Hf4Fe2B (Fd-3m) | PBE | highest spin moment of any atom 1.460 μB
LiMn4Ni3O12 (R-3) | PBE+U | highest spin moment of any atom 3.250 μB
KNa4CoO4 (Pmn21) | r2SCAN | highest spin moment of any atom 2.920 μB
MnP-type FeP (Pnma), -3% biaxial strain in the (010) plane, other dimensions held | PBEsol | highest spin moment of any atom 0.559 μB; vs experiment: unstrained FeP (orthorhombic MnP-type, Pnma): ordered moment = 0.4 μB (for Fe, neutron powder diffraction)
RbFeF4 (P4/mmm), +1% biaxial strain in the (001) plane | PBEsol (remark: doubtful: the result may have an error that comes from the set-up or the analysis) | highest spin moment of any atom 3.748 μB
Mn2NiF6 (P42/mnm) | r2SCAN | highest spin moment of any atom 4.610 μB
Bi2FeAlO6 (R3) | TPSS (remark: not the ground state) | highest spin moment of any atom 3.993 μB
CrNb2O7 (Cm) | r2SCAN | highest spin moment of any atom 2.610 μB
potassium chromium disulfide (KCrS2) (R-3m), fixed KTiS2 cell | PBEsol | highest spin moment of any atom 2.887 μB; vs experiment: unstrained KCrS2 (R-3m): ordered moment = 3.04 μB (for Cr, powder neutron diffraction)
TaMo3S5Se3 (P3m1), ε_biax = +3% in the (0001) plane, all other strains zero | HSE06 (remark: doubtful) | highest spin moment of any atom 0.026 μB
tetragonal La2CoO4 (I4/mmm), antiferromagnetic order between adjacent (110) planes | PBE (remark: doubtful) | highest spin moment of any atom 0.899 μB | energy relative to the ferromagnetically initialized state 131.2 meV per Co atom; vs experiment: La2CoO4 (phase not stated): ordered moment = 2.9 μB (single crystal, for Co, same in both magnetic phases, not corrected for zero-point reduction, neutron diffraction)
NaFe2F6 (P42/mnm) | PBE+U | highest spin moment of any atom 4.140 μB
cubic perovskite SRO | r2SCAN (remark: doubtful) | highest spin moment of any atom 1.605 μB; vs experiment: SrRuO3 (Pnma): ordered moment = 1.4 μB (for Ru, neutron powder diffraction)
SrMnZnF6 (P-31c) | PBE+U | highest spin moment of any atom 4.680 μB
SrFe2AuGe (P4/nmm) | PBE | highest spin moment of any atom 2.500 μB
Sr2RuNbO6 (I4/m), +1.5% (001) biaxial strain | HSE06 | highest spin moment of any atom 0.664 μB
MnPSe3, sheet | PBEsol (remark: not the ground state) | highest spin moment of any atom 4.243 μB
Na4FeB2O6 (Pnnm) | PBE+U | highest spin moment of any atom 3.750 μB
CoSbO4 (I-4m2), +1.6% biaxial strain in the (100) plane | LDA (remark: doubtful) | highest spin moment of any atom 0.639 μB
MgV6As3P (P-6m2) | PBE | highest spin moment of any atom 0.000 μB
Ca2TiVO6 (P4/mmm), 6 GPa | LDA (remark: doubtful) | highest spin moment of any atom 0.000 μB
Li5Ni3As4O16 (Pm) | r2SCAN | highest spin moment of any atom 1.650 μB
Rh4CoPb2P (Pbam) | PBE | highest spin moment of any atom 1.130 μB
SrGd2Tl2P4 (Pnnm) | PBE+U | highest spin moment of any atom 6.870 μB
Co2SO6 (P42/mnm) | r2SCAN | highest spin moment of any atom 2.900 μB
MgFeGeO4 (Pnma) | r2SCAN | highest spin moment of any atom 3.650 μB
Ni2GaPO6 (Cmcm) | r2SCAN | highest spin moment of any atom 1.710 μB
CsNa2Fe2F7 (I4/mmm) | PBE+U | highest spin moment of any atom 3.760 μB
AgCrO2 (C2/m), +1.5% biaxial strain in the (010) plane, other dimensions held | LDA | highest spin moment of any atom 2.837 μB
K4Ni6AuSi2 (R-3m) | PBE | highest spin moment of any atom 0.000 μB
InFeO3 (R3c), antiferromagnetic order between adjacent (0001) planes | PBE | highest spin moment of any atom 3.583 μB
InFe2GaO6 (P-3m1), +1.5% (10-10) biaxial strain | PBE | highest spin moment of any atom 3.598 μB | strain energy 2.704 meV/atom | direction-averaged in-plane stress σip (positive for tension) 2.609 GPa